rev-vdW-DF2 gives beta-TeO₂ (biaxially strained by -3% in the (001) plane) a calculated VBM–CBM gap of 1.98 eV. Experiment gives unstrained TeO2 (Pbca) an optical gap of 3.7 eV (optical absorption).